According to MACE-MPA-0+D3(BJ) (machine-learned potential), bismuth orthotantalate in Cmmm, #65 has a volume of 14.3 Å³ per atom. Experiment gives BiTaO4 (Pnna) a volume of 13.72 Å³/atom (diffraction).
According to PBE, K2MnPI in Ima2 (+1% biaxial strain in the (100) plane) (remark: not the ground state) has a volume of 35.0 Å³ per atom.
According to PBE, indium monoantimonide in Cmcm, #63 has a volume of 29.3 Å³ per atom. As measured, InSb (F-43m) has a volume of 33.85 Å³/atom (diffraction).
According to SevenNet-l3i5 (machine-learned potential), Y2TaNbO8 in C2 (-2% biaxial strain in the (001) plane) has a volume of 12.4 Å³ per atom.
At the PET-OMat-S (machine-learned potential) level, MnFe2PtPd8 in Pmm2, #25 shows a volume of 14.8 Å³ per atom.
According to rigid-ion Morse (force field), Ba2SrTi3O9 in Cmmm (+1.6% uniaxial strain along [100]) has a volume of 12.7 Å³ per atom.
According to WC, Co3Pt2Si10 in I4/mmm has a volume of 14.0 Å³ per atom.
At the PET-OMat-S (machine-learned potential) level, CuPt-type In0.5Ga0.5As shows a volume of 26.8 Å³ per atom.
According to PBE, Cu3In2AlO6 in C2/m, #12 has a volume of 13.0 Å³ per atom.
According to PBEsol, ordered GaP0.875As0.125 in Cm, #8 has a volume of 20.5 Å³ per atom.
According to PBE, ordered W0.25Mo0.75 in P4/mmm, #123 has a volume of 15.8 Å³ per atom.
At the LAK level, SrPbHf2O6 in Pmm2, #25 shows a volume of 14.3 Å³ per atom.